tungsten dioxide (WO2) (space group Pbcn, orthorhombic) was studied in r²SCAN+U, where its modulus of rigidity equals 50 GPa and its modulus of elasticity in tension equals 142 GPa.

Within DFT (r2SCAN), CdSnP8O22 (space group P-1, triclinic) is found to have an enthalpy of formation of -2.13 eV/atom.

Within the study of adsorption in HSE06 (starting from r²SCAN's structures), a (0001) slab of silver fluoride (Ag5F) (space group P-3m1, trigonal) is found to have a HSE06 adsorption energy of CO of -0.44 eV.

Within DFT (r2SCAN), the (110) surface of La2Th2Ge3 (space group I213) is found to have a surface energy σ of 1.11 J/m².

Within RPBE, a (001) slab of Mg2ZrRh2 intermetallic (space group I4/mmm, tetragonal) is found to have a RPBE adsorption energy of CO of -0.47 eV.

Within r²SCAN+rVV10, a neutral Al vacancy in Al2GeTe (space group I-42d) is found to have a total magnetic moment difference (cell with one vacancy minus perfect cell) of 1 μB.

Within hybrid DFT (HSE06), sodium zirconium selenide (Na2ZrSe3) (space group C2/m, monoclinic) is found to have a volume per atom of 24.1 Å^3/atom. Measurements on Na2ZrSe3 (C2/m) find a volume of 23.81 Å³/atom (diffraction).

magnesium selenide (MgSe) (space group P6_3/mmc, hexagonal) (ion: Mg, by: vacancy, directions: 1) was studied in a learned potential (on structures that it relaxed and DFT didn't), where its Mg vacancy migration barrier along the lowest-energy path (machine-learning potential) equals 0.93 eV.

Within DFT (r2SCAN), Gd2YMg2Si3O11N (space group I-4) is found to have a calculated Eg of 2.69 eV.

Within HSE06+D3, CsK4SbTe (space group P4/mmm, tetragonal) is found to have a volume per atom of 39.3 Å^3/atom.

Within DFT (r2SCAN), titanium oxide (Ti12O25) (space group C2/m, monoclinic) is found to have a B0 of 200 GPa.

Within DFT (r2SCAN), SrCa2Te2I2 (space group R-3m, rhombohedral) is found to have a B0 of 14 GPa.

lanthanum manganese aluminum sulfide (La3MnAlS7) (space group P6_3, hexagonal) was studied in DFT (r2SCAN), where its net magnetic moment μ equals 0.00 Bohr magnetons per atom.

Mg3VS4 (space group Cmmm) was studied in DFT (r2SCAN), where its maximum local magnetic moment equals 2.43 μB, its net magnetization equals 0.00 T and its E(lowest non-FM order) − E(FM) equals -55 meV per magnetic atom.

Within r²SCAN+rVV10, barium lead sulfide (BaPbS2) (space group Amm2, orthorhombic) is found to have a volume per atom of 29.5 Å^3/atom.

The (11-20) surface of Be3B2O3N2 (space group R3m) was studied in DFT (r2SCAN), where its surface energy σ equals 1.83 J/m².

The (001) surface of Ta5PtZn2 (space group P-4m2) was studied in DFT (r2SCAN), where its surface energy σ equals 2.31 J/m².

Within DFT (r2SCAN), tin niobate (SnNb2O6) (space group P3, trigonal) is found to have a volume per atom of 14.1 Å^3/atom. Measurements on SnNb2O6 (C2/c) find a volume of 12.87 Å³/atom (diffraction).

the CrB-type zirconium monosilicide (010) surface was studied in DFT (r2SCAN) (remark: on (010), next to Si and Zr, at a higher saddle than the lowest, with the bond at 1.51 Å), where its r²SCAN transition state energy for dissociative chemisorption of N2 equals 0.05 eV.

Within DFT (r2SCAN), hafnium iron silicide (Hf3FeSi3) (space group Cmcm, orthorhombic) is found to have an enthalpy of formation of -0.78 eV/atom.

Sr2YGa2S6F (space group P-42_1m, tetragonal) was studied in r²SCAN+rVV10, where its volume per atom equals 25.0 Å^3/atom.

Sulfur-site phosphorus (PS) in LuSI (space group Pmmn, orthorhombic) was studied in r²SCAN+rVV10, against HSE06's band edges (remark: relaxed again to a c axis 11% shorter than its try's), where its donor ionization energy ΔED from the conduction band edge equals 2.86 eV, its acceptor ionization energy ΔEA from the valence band edge equals 1.10 eV, its deepest defect level measured from the nearest band edge equals 1.10 eV, its photon energy at the acceptor emission maximum equals 1.78 eV and its classical energy barrier to non-radiative capture at the defect equals 1.48 eV.

PoO(TeO3) (space group Pca21) was studied in DFT (r2SCAN), where its electronic part of the relative permittivity at the r²SCAN level equals 5.62.

Within DFT (r2SCAN), Na2La2Ag(BO3)3 (space group Ima2, orthorhombic) is found to have a net magnetic moment μ of 0.00 Bohr magnetons per atom.

Within G0W0@r²SCAN, ordered Mg0.2Zn0.8S (space group Pmn2_1, orthorhombic) is found to have a calculated smallest vertical QP gap minus fundamental QP gap (G₀W₀ without e–h interaction) of 0.00 eV.

Within DFT (r2SCAN), lead thorium hafnium oxide (Pb5ThHf4O15) (space group R3c, rhombohedral) is found to have a net magnetic moment μ of 0.00 Bohr magnetons per atom.

Within r²SCAN+U+rVV10, monoclinic CuO (space group C2/c) is found to have a calculated lowest direct bandgap of 1.82 eV.

Within HSEsol, potassium lithium sulfide (KLiS) (space group P4/nmm, tetragonal) is found to have a calculated lowest direct bandgap of 4.23 eV, a crystallographic density Dx of 2.07 g/cm3 and an energy above the convex hull of competing phases of -41 meV per atom.

MgFeIr3Be intermetallic (space group P3m1, trigonal) was studied in DFT (r2SCAN), where its maximum local magnetic moment equals 3.24 μB, its net magnetization equals 0.00 T, its abs((N_↑ − N_↓)/(N_↑ + N_↓)) at EF equals 0.00 % and its E(lowest non-FM order) − E(FM) equals -105 meV per magnetic atom.

MgZn3O4 (space group I-42m) was studied in r²SCAN+rVV10, where its volume per atom equals 11.7 Å^3/atom.

The (01-12) surface of Na2(BH4)Cl (space group P-3m1) was studied in band alignment in G0W0 (on r²SCAN's bands) (remark: the crystal distorts in a learned potential), where its IP (G0W0, most stable surface) equals 8.97 eV and its electron affinity χ of the lowest-energy surface from G_0W_0 equals 0.30 eV.

Ba2Pt2In intermetallic (space group C2/c, monoclinic) was studied in DFT (r2SCAN), where its net magnetic moment μ equals 0.00 Bohr magnetons per atom.